Computed values

| compound | space group | case | method | remark | result | expt. |
|---|---|---|---|---|---|---|
| anatase (TiO2) | - | +1% (001) biaxial strain | DFT-PBE | - | effective mass of electrons 0.60 m0 | unstrained TiO2 (anatase, I41/amd): electron mass 1 m_e (single crystal) |
| ZnBa2N2 | I4/mmm | - | TPSS | - | directionally averaged hole effective mass (harmonic mean) 0.689 m0 | - |
| scheelite-type MoPbO4 | - | - | DFT-PBEsol | - | bulk modulus B 75 GPa | bulk modulus 64 GPa (scheelite, 298 K, isothermal, K' fixed at 4, high-pressure X-ray diffraction) |
| ordered Cs0.25Na0.75Cl | Pm-3m | - | DFT (LDA) | doubtful: the cell and its end members may not have kept one structure | NaCl–CsCl mixing energy (Fm-3m endmembers as reference) 181.9 meV/atom | - |
| AgCs2SbCl6 double perovskite | - | 6 GPa | PW91 | - | theoretical minimum direct band gap 2.284 eV | - |
| L12 Al3Sc | - | -1.5% (110) biaxial strain | DFT-PBEsol | - | λ 0.187; average distance an electron travels between collisions at room temperature 23.27 nm | - |
| zinc-blende AlP | - | - | DFT-PBEsol | - | a 5.476 angstrom; density 2.344 g/cm^3; average nearest-neighbor distance 2.371 angstrom; minimum first-shell distance around P 2.371 angstrom; longest P–neighbour distance in the first coordination sphere 2.371 angstrom | a = 5.46 Å (300 K), density 2.4 g/cm³ (cubic, 300 K) |
| Li | Fm-3m | - | PET-OMAD-S (machine-learned potential) | - | cell volume per atom 20.2 Å3/atom | volume 21.35 Å³/atom (diffraction) |